Computed values

[BLYP] ScZrRhCu (F4̄3m), +2.25% biaxial strain in the (001) plane, other dimensions held: density of electronic states g(E) within roughly 0.2 eV on either side of the Fermi level = 0.809 states/eV per atom, mean carrier speed at the Fermi energy = 3.632 10⁵ m/s
[AM05] SrGaP (P3m1): mean atomic volume = 23.9 A^3/atom
[HSE06] Li₂BaSe₂ (P3̄m1), on the lattice of Li2BaS2: calculated VBM–CBM gap = 3.27 eV
[rVV10] CBrN (Pmmn), at 6 GPa (remark: without LO-TO splitting): ω_max(Γ) = 2181 cm⁻¹ [experiment: CBrN (Pmmn) at ambient pressure: highest zone-centre phonon = 2190 cm⁻¹ (polycrystal, 78 K, Raman)]
[r2SCAN] ordered In₀.₅Al₀.₅As₀.₇₅P₀.₂₅ (R3m): D_calc = 4.490 g/cm^3, mean distance to the closest neighbouring atom = 2.494 Å, lattice parameter a = 4.128 Å, unit cell dimension c = 40.54 Å, mean distance between the phosphorus site and the 4 closest atoms = 2.543 Å
[PBEsol] CsBa₂TaO₅ (Immm), on the lattice of RbBa2TaO5 (remark: without LO-TO splitting): ω_max(Γ) = 674 cm⁻¹
[PBEsol] Ga₄NPAs₂ (I4̄) (remark: without LO-TO splitting): ω_max(Γ) = 530 cm⁻¹
[TM] NbNiCo₄ (F4̄3m), on the lattice of NbRhCo4: net magnetization = 0.87 Bohr magnetons per atom